First-principles data

r²SCAN run on ScAlCO (R-3m) finished: lattice parameter along the a axis = 3.269 Å, unit cell dimension c = 30.08 Å, mass density = 3.576 g/cc, average nearest-neighbor distance = 1.989 Å; vs measured: a = 3.26, c = 30.116 Å (293 K, diffraction)
MS0 run on Sc3As2S (P-3m1, no. 164) finished: heat of formation = -1.7 eV atom⁻¹
rVV10 run on BF2 (P21/c, no. 14), at 4 GPa (remark: without LO-TO splitting) finished: highest phonon wavenumber at q = 0 (without LO–TO splitting) = 1388 cm^-1
HSE run on Cd3S2Se (Immm, no. 71) finished: lattice parameter along the a axis = 3.908 Å, length of lattice vector b = 5.539 Å, unit cell dimension c = 11.74 Å, mass density = 6.278 g/cc, average nearest-neighbor distance = 2.724 Å, minimum distance from Cd to its nearest neighbors = 2.703 Å
MACE-MPA-0 (machine-learned potential) run on Zr2PdNiZn2In2 (P-4m2) finished: lowest Γ-point phonon frequency excluding acoustic modes (imaginary reported as negative) = 11.12 cm^-1
PBE0 run on GaAl2N3 (I-4m2), -4.5% uniaxial strain along [001] finished: computed minimum direct band gap = 5.309 eV; vs measured: GaAl2N3 (alloy, P63mc): band gap 4.87 eV (film, optical transmittance and reflectance)
B1WC run on antiperovskite Ca3SnO finished: computed band gap = 0.6 eV
r²SCAN run on Ba2Zn2SiAl (P-6m2, no. 187), in the unit cell of Ba2Zn2SiSn finished: average nearest-neighbor distance = 2.919 Å, Al-site bond length averaged over the 3 nearest neighbours = 2.613 Å
r²SCAN run on Mg2AlNbO6 (R3, no. 146) finished: lowest Γ-point phonon frequency excluding acoustic modes (imaginary reported as negative) = 216.5 cm^-1
r²SCAN run on RbPbSbCl6 (P312, no. 149) (remark: without LO-TO splitting) finished: highest phonon wavenumber at q = 0 (without LO–TO splitting) = 242 cm^-1
HSE run on PtCuGa2 (I-4m2, no. 119) finished: bulk elastic modulus = 147 GPa
GGA-PBEsol run on PdNi2Sn4 (R-3m, no. 166), at 16 GPa finished: lowest Γ-point phonon frequency excluding acoustic modes (imaginary reported as negative) = 99.86 cm^-1
TM run on Y2InAlS6 (R3, no. 146) finished: computed band gap = 2.3 eV
r²SCAN run on CaY2TiO6 (R3, no. 146), in the unit cell of CaIn2TiO6 finished: computed band gap = 4.2 eV
PET-OMAD-S+D3(BJ) (machine-learned potential) run on CdGa2Se4 (P-42m, no. 111) finished: average volume per atom = 24 Å3/atom; vs measured: CdGa2Se4 (I-4): volume 25.28 Å³/atom (diffraction)
LDA run on WZrTi2N4 (Pmm2, no. 25) finished: D(E) averaged from about 0.2 eV below to about 0.2 eV above EF = 0.475 states/eV per atom